DFT results

orthorhombic dipotassium molybdate (K$_2$MoO$_4$) [Pnma] / r²SCAN / high-frequency dielectric constant: 2.55 / wavenumber of the softest optical phonon: -54 cm⁻¹ / top of the phonon spectrum at Γ with the LO–TO correction applied: 931 cm⁻¹
rhombohedral HfZr$_2$N$_4$ [R$\bar{3}$m] / r2SCAN+rVV10 / E$_f$: -1.84 eV atom⁻¹
rhombohedral barium tellurite (BaTeO$_3$) [R3m] / r²SCAN (remark: without LO-TO splitting) / highest optical phonon frequency at Γ: 643 cm⁻¹ [experiment: BaTeO3 (P21/m): highest zone-centre phonon = 750 cm⁻¹ (infrared absorption)]
tetragonal Li$_2$BaAs$_2$ [I4/mmm] / r2SCAN+rVV10 / E$_{compound}$ − E$_{competing}$ phases: -38 meV per atom
BiCl2F [Cm] / vdW-DF-cx / mean atomic volume: 24.9 Å³ per atom
Li2ZnGa [P63/mmc] / r2SCAN+rVV10 / width of the photon-energy interval showing hyperbolic behaviour: 0.21 eV / chroma: 11 / L*: 74 / a* (CIE 1976 L*a*b*): -7 / b* value: 8 / minimum plasma energy over polarizations: 4.63 eV
LaRu6Pd2Ga8 [I4/mmm] / PBEsol, quasi-harmonic to first order / mean linear thermal expansivity at 300 K calculated with the PBEsol functional: 10.6 ppm/K / average linear thermal expansion coefficient from 300 to 1000 K calculated with PBEsol: 11.1 ppm/K / average Grüneisen parameter at 300 K (PBEsol): 2.00 / PBEsol thermal pressure coefficient at 300 K: 5.29 MPa/K
tetragonal YGeS [P4/nmm] / r²SCAN / crystal density: 5.12 g cm⁻³ / E$_{compound}$ − E$_{competing}$ phases: 66 meV per atom / atomization energy per atom: 5.17 eV atom⁻¹ / density of states at the Fermi level: 0.30 per eV per atom
orthorhombic molybdenum(VI) oxide (MoO$_3$) [Pmc2$_1$] / r2SCAN+rVV10 / theoretical bandgap energy: 1.86 eV [experiment: MoO3 (orthorhombic alpha-MoO3, Pnma): band gap = 3.2 eV]
trigonal Hg$_3$AsS$_4$Cl [P31c] / r2SCAN+rVV10 / theoretical bandgap energy: 2.16 eV [experiment: Hg3AsS4Cl (P63mc): band gap = 2.41 eV (optical absorption)]
hexagonal dimolybdenum nitride (Mo$_2$N) [P6$_3$/mmc] / GGA-PBEsol / theoretical bandgap energy: 0.00 eV [experiment: Mo2N (phase not stated): band gap = 0 eV (a metal, no gap)]
SrLaBr5 [Cc] / r²SCAN / r2SCAN high-frequency relative permittivity: 3.75